First-principles data

ilmenite-type magnesium metagermanate, -3% isotropic strain within the (10-10) plane by OFR2 => volume 9 Å³ per atom [experimental value: unstrained MgGeO3 (R-3): volume 9.67 Å³/atom (diffraction)]
YRuPdSi2 [#119] by GGA-PBEsol => volume 16 Å³ per atom
La2AuNi2 [#71] by r2SCAN+rVV10 => volume 20 Å³ per atom
NbPt2Al [#123] by AM05 => volume 15 Å³ per atom
ScHfZr3 [#8] by HSE => volume 23 Å³ per atom
Y3Ru2Ni [#123], +1% isotropic strain within the (110) plane by HSE => volume 20 Å³ per atom
Ba2Y2Ag2S2Te3Se [#8] by GGA-PBEsol => volume 27 Å³ per atom
CaAgSeI [#166] by r2SCAN+D3(BJ) => volume 29 Å³ per atom
MgSc2Pd3 [#123], uniaxially strained by +1.2% along [110] by GGA-PBEsol => volume 17 Å³ per atom
BaRh2Zn3 [#191] by HSE => volume 19 Å³ per atom
Sc2Zr2Cu [#139] by MACE-MPA-0 (machine-learned potential) => volume 21 Å³ per atom
ordered TaAs1.25P0.75 [#1] by PET-OMAD-S (machine-learned potential) => volume 17 Å³ per atom
barium zincate [#152], uniaxially strained by -1% along [1-100] by HSE => volume 17 Å³ per atom [experimental value: unstrained BaZnO2 (P3121): volume 16.84 Å³/atom (diffraction)]
La2PdCuGe2 [#187] by LAK => volume 24 Å³ per atom
CaGa3Al4 [#123] by vdW-DF-cx => volume 20 Å³ per atom
AlPS4 [P222] by PET-OMAD-S+D3(BJ) (machine-learned potential) (remark: doubtful: it relaxed to a cell whose proportions differ from the given one's by over 8%) => volume 23 Å³ per atom [experimental value: volume 23.99 Å³/atom (diffraction)]
Ca2SF2 [#164] by PET-MAD-S 1.6+D3(BJ) (machine-learned potential) => volume 17 Å³ per atom
TiMo7 [#123] by GGA-PBEsol => volume 15 Å³ per atom
In2Al3N5 [R-3m], +1% uniaxial strain along [11-20] by r²SCAN => volume 10 Å³ per atom
NiAuSn [#139] by r2SCAN+rVV10 => volume 17 Å³ per atom
Mg3CdSSeTe2 [Cm], at 2 GPa by r²SCAN => volume 28 Å³ per atom
MgHgZnTe3 [#3] by PET-OMat-S (machine-learned potential) => volume 30 Å³ per atom
TiCoGe [#189], +1.2% isotropic strain within the (0001) plane by GGA-PBEsol => volume 13 Å³ per atom
W2VC2Si [#8] by SevenNet-l3i5 (machine-learned potential) => volume 11 Å³ per atom
Pt3Pd3GeSi2 [P-62m] by HSE => volume 15 Å³ per atom
SrAuCuSi2 [#22] by MACE-MPA-0 (machine-learned potential) => volume 19 Å³ per atom
Ni2Ga2Al [#164] by HSE => volume 14 Å³ per atom
bromine monochloride [#63] by HSE06+D3 => volume 33 Å³ per atom
GaAl5P6 [#115], under an applied pressure of 2 GPa by r²SCAN => volume 20 Å³ per atom
Al3GaP2As2 [#38] by vdW-DF-cx => volume 22 Å³ per atom
LiLuTe2 [R-3m] by DFT-LDA => volume 26 Å³ per atom
TaAl [#198] by GGA-PBEsol => volume 17 Å³ per atom